Experiment gives AlAs (F-43m) an ionisation energy of 6 eV. HSE06@PBE gives the (10-10) surface plane of WZ aluminum arsenide (slab thickness = 13.9 Å) an ionization energy of 5.74 eV.
HSE06@PBE gives the (0001) surface plane of beta-germanium nitride (No. 176) (slab thickness = 4.6 Å) a conduction band minimum below the vacuum level of 5.39 eV.
DFT-PBEsol predicts that Na2Au (No. 140) has a density of states within about 0.2 eV of the Fermi energy of 0.299 states/eV per atom.
DFT-PBEsol predicts that Al-site Si in InGaAlAs3 (No. 156) (doped with 25% silicon) has a lattice constant a of 4.126 angstrom, a unit cell dimension c of 10.04 angstrom, an average distance from the dopant site to its 4 nearest neighbors of 2.446 angstrom and a change in average atomic volume of 0.422 %.
PBE0@PBE predicts that an ultrathin sheet of WMoTe4 (No. 8) (1-layer-thick film) has a calculated Eg (direct) of 2.337 eV.
hybrid DFT (HSE06) predicts that Al-site Pb (next to 3 As and 1 P) in GaAl2P2As (No. 156) (1-in-8 replacement) has a calculated maximum bandgap in the neighbourhood of the Fermi energy of 0.938 eV and a calculated E_LUMO − E_HOMO of 0.000 eV.
r2SCAN+rVV10 predicts that a neutral Te vacancy defect (site 4 of 4) in GeBi4Te7 (No. 164) (supercell size: 36 atoms) has a mean radial displacement of the defect's first coordination shell (positive outward) of -0.134 angstrom and a maximum displacement of a host atom from its unrelaxed position of 0.610 angstrom.
As measured, bulk As2O3 (monoclinic, P21/c) has a band gap of 4.0 eV. PBE+D3(BJ) predicts that a sheet of claudetite (As2O3) (P21/c) (1 layer) has a calculated Eg (direct) of 4.320 eV.
Experimentally, SrAl4 (body-centred tetragonal, I4/mmm) has a work function of 3.05 eV (film, (001) face, UPS secondary electron cutoff). DFT-PBEsol gives the (100) surface of SrAl4 (I4/mmm) (11.0 Å film) a work function Φ of 3.73 eV.
DFT-PBE gives the (001) surface of NiS (Fm-3m) (4.7 Å film) a work function Φ of 4.98 eV.
HSE06@PBE gives the (010) surface plane of Ga3Sb2P (No. 44) (slab thickness = 18.7 Å) an ionization energy of 4.80 eV.
hybrid DFT (HSE06) predicts that Sc-site Mn (site 1 of 2) in Sc2InAlN4 (No. 10) (-0.5% biaxial strain in the (001) plane (indexed on the ordered cell), 1 in 8) (remark: doubtful) has a calculated maximum bandgap in the neighbourhood of the Fermi energy of 1.481 eV.